We ran MACE-MPA-0 (machine-learned potential) on HfSiO4 [Fmmm] and found that its atomic volume is 24.0 A^3/atom. In the lab, HfSiO4 (I41/amd) shows a volume of 10.73 Å³/atom (diffraction). When Li2GaAlO4 [C2/m] is calculated with PBE+D3, the atomic volume is 8.5 A^3/atom.